Ga7N2P5 in R3m; LDA (remark: doubtful: it includes the strain energy of another functional's geometry); formation energy -0.3 eV/atom
HgBiOSe in C2, on the lattice of HgBiOS; PBEsol; static dielectric constant 43
CaLa2Zn3 in P4/mmm; PBEsol; lowest optical phonon at the zone centre (negative if imaginary) 65.20 cm⁻¹
wolframite-type scandium niobate, +1% uniaxial strain along [001]; r²SCAN; longest distance from O to its first shell of neighbours 2.190 Å; mean transverse strain -0.300 %
Sr2MgCu in P4mm; rVV10; formation energy 0.0 eV/atom
ZrGeO4 in Cmmm; SevenNet-l3i5 (machine-learned potential); volume 12 Å³/atom [lab value: ZrGeO4 (I41/a): volume = 10.41 Å³/atom (diffraction)]
Y2Cu2Sn in P2/m; optB86b-vdW; density of states within about 0.4 eV of the Fermi level 0.679 states/eV per atom
SC16 gallium(III) arsenide; BEEF-vdW; volume 22 Å³/atom [lab value: GaAs (F-43m): volume = 22.59 Å³/atom (diffraction)]
ScP2 in P6/mmm; PET-OMAD-S (machine-learned potential); lowest optical phonon at the zone centre (negative if imaginary) 105.0 cm⁻¹
BaNi2P2 in I4/mmm; vdW-DF; volume 19 Å³/atom
beta-magnesium dichloride; r2SCAN+D4; volume 22 Å³/atom [lab value: volume = 22.68 Å³/atom (diffraction)]
BaAu2SnSe4 in I222; HSE06; calculated smallest direct gap 1.462 eV
TiNbNi in I4mm; LDA; volume 14 Å³/atom
Al2PSbO8 in Cmmm; HSE06; calculated smallest direct gap 4.151 eV
MnP-type cobalt arsenide; HSE06; formation energy -0.1 eV/atom [lab value: formation enthalpy = -40.6 kJ/mol, or -0.21 eV/atom (298.15 K)]
La3NOS2 in C2/m, +2.25% shear strain between [100] and [010]; HSE06; calculated smallest direct gap 2.929 eV